{"compound": "K2CdGeSe4", "space_group": "I-42m", "method": "r2SCAN+D3(BJ)-ATM", "computed band gap [eV]": 2.11}
{"compound": "Pt2CuAl", "space_group": "P4/mmm", "system": "Ga-on-Cu substitution (Ga_Cu), 1 in 8", "method": "HSE06", "substitution energy [eV]": -0.76}
{"compound": "Sc3PtGa5", "space_group": "P-62m", "system": "neutral Sc vacancy (V_Sc), 27-atom cell, from the pure elements", "method": "r2SCAN", "formation energy [eV]": 3.36}
{"compound": "MgFePd6", "space_group": "P4/mmm", "method": "PBEsol", "density of states within about 0.4 eV of the Fermi level [states/eV per atom]": 0.856, "spin polarisation near the Fermi level [%]": -12.16, "largest spin moment on one atom [μB]": 3.247}
{"compound": "Ba3Ca3As2P4", "space_group": "P-62m", "system": "neutral As interstitial, 36-atom cell", "method": "r2SCAN", "largest shift of a host atom [Å]": 0.639}
{"compound": "KTaN2", "space_group": "I-42d", "system": "(110) surface, 8.2 Å film", "measured": "bulk KTaN2 (Pbca): band gap = 2.5 eV (powder, diffuse reflectance)", "method": "HSE06", "computed smallest direct gap [eV]": 1.823}
{"compound": "In7GaPAs7", "space_group": "P1", "system": "neutral Ga-on-As antisite (site 4 of 7), 32-atom cell", "method": "r2SCAN", "mean outward shift of the defect site's first shell of neighbours [Å]": -0.001, "largest shift of a host atom [Å]": 0.062}
{"compound": "PtAu3", "space_group": "P4/mmm", "system": "(110) facet, 8.1 Å film", "method": "HSE06", "density of states within about 0.2 eV of the Fermi level [states/eV per atom]": 0.246}
{"compound": "Au8Ag3", "space_group": "C2/m", "system": "(100) facet, 13.2 Å film", "method": "EAM (force field)", "surface energy [J/m²]": 1.17}
{"compound": "MgLaY", "space_group": "I4mm", "system": "In-on-Mg substitution (In_Mg), 1 in 9", "method": "r2SCAN", "lattice constant a [Å]": 3.816, "lattice constant c [Å]": 13.06, "mean distance from the doped site to its 12 nearest neighbours [Å]": 3.486, "change in volume per atom [%]": -0.092}
{"compound": "Ti6CO2", "space_group": "Pnnm", "method": "MACE-MPA-0 (machine-learned potential)", "bulk modulus [GPa]": 206}
{"compound": "Cd4S3Te", "space_group": "Cm", "method": "LAK", "remark": "doubtful", "hole mass (harmonic mean over directions) [m_e]": 0.390}
{"compound": "Nb4IrRhAl6", "space_group": "P-3m1", "method": "LDA", "remark": "doubtful: it includes the strain energy of another functional's geometry", "formation energy [eV per atom]": -0.60}
{"compound": "ZrTaS2Te2", "space_group": "P3m1", "method": "r2SCAN+D3(BJ)", "density of states within about 0.4 eV of the Fermi level [states/eV per atom]": 0.452}
{"compound": "fergusonite LaNbO4", "space_group": "C2/c", "system": "Ge substituting for Nb, 1 in 4", "method": "LDA", "remark": "doubtful: it includes the strain energy of another functional's geometry", "substitution energy [eV]": 6.13}
{"compound": "Hf3CSb", "space_group": "Cmcm", "system": "Cl-on-C substitution (Cl_C), 1 in 6", "method": "HSE06", "density of states within about 0.4 eV of the Fermi level [states/eV per atom]": 0.314}
{"compound": "Y5Rh2Au", "space_group": "Fmmm", "system": "Pd-on-Au substitution (Pd_Au), 1 in 4", "method": "HSE06", "density of states within about 0.4 eV of the Fermi level [states/eV per atom]": 0.674}
{"compound": "Rb2VCl5Br", "space_group": "I4mm", "method": "r2SCAN", "lattice constant a [Å]": 7.075, "lattice constant c [Å]": 10.12}
{"compound": "kesterite-type Cu2ZnGeS4", "system": "Pt-on-Zn substitution (Pt_Zn), 1 in 5", "method": "TASK", "net spin moment of the cell [μB]": 2, "largest spin moment on one atom [μB]": 0.682}
{"compound": "Ta3Ti2C5", "space_group": "R-3m", "method": "r2SCAN+SOC", "remark": "doubtful: it includes the strain energy of another functional's geometry", "formation energy [eV per atom]": -0.88}
{"compound": "KRbSnI6", "space_group": "Pc", "method": "r2SCAN", "energy of mixing from K2SnI6 and Rb2SnI6 in the P21/c structure [meV/atom]": 1.732}
{"compound": "Ba2SrB2O6", "space_group": "R-3m", "system": "Y-on-Sr substitution (Y_Sr), 1 in 4", "method": "HSE06", "computed widest gap near the Fermi level [eV]": 4.994, "computed gap between filled and empty levels [eV]": 0.000}
{"compound": "CaCuPtGe2", "space_group": "I-4m2", "system": "(100) facet, 8.4 Å film", "method": "r2SCAN+SOC", "remark": "doubtful: it includes the strain energy of another functional's geometry", "surface energy [J/m²]": 1.01}
{"compound": "stannite Cu2CdSnS4", "system": "Mn-on-Sn substitution (Mn_Sn), 1 in 4", "method": "PBEsol", "net spin moment of the cell [μB]": 3, "largest spin moment on one atom [μB]": 3.125}
{"compound": "Ti6NbBi", "space_group": "Amm2", "method": "HSE06", "density of states within about 0.4 eV of the Fermi level [states/eV per atom]": 0.715, "shear modulus (Hill average) [GPa]": 44.23, "Young's modulus (Hill average) [GPa]": 118.5, "Poisson's ratio (Hill average)": 0.339, "longitudinal speed of sound in a polycrystal [km/s]": 5.165, "transverse speed of sound in a polycrystal [km/s]": 2.548}
{"compound": "Ru4Pt", "space_group": "P63/mmc", "system": "(10-10) facet, 7.0 Å film", "method": "PBEsol", "work function [eV]": 5.14}
{"compound": "Sc7TiMo2Al6", "space_group": "C2", "method": "HSE06", "energy of mixing from Sc4MoAl3 and Ti4MoAl3 in the I4/mmm structure [meV/atom]": -8.595}
{"compound": "CrMnAl2", "space_group": "P4mm", "system": "(110) facet, 10.2 Å film", "method": "vdW-DF2", "work function [eV]": 4.68}
{"compound": "PdCu2Sn2", "space_group": "P-6m2", "system": "Zn substituting for Pd, 1 in 6", "method": "HSE06", "density of states within about 0.4 eV of the Fermi level [states/eV per atom]": 0.275}
{"compound": "Ti3Cu2Al4", "space_group": "C2/m", "system": "(010) surface, 4.2 Å film", "method": "HSE06", "remark": "doubtful: it includes the strain energy of another functional's geometry", "surface energy [J/m²]": 1.70}
{"compound": "Pd9AgSn2", "space_group": "P4/mmm", "method": "optB88-vdW", "density of states within about 0.4 eV of the Fermi level [states/eV per atom]": 0.751}
{"compound": "Fe3B", "space_group": "Pnma", "system": "(010) facet, 16.3 Å film", "method": "r2SCAN", "density of states within about 0.2 eV of the Fermi level [states/eV per atom]": 0.496, "spin polarisation near the Fermi level [%]": -39.60, "largest spin moment on one atom [μB]": 2.824}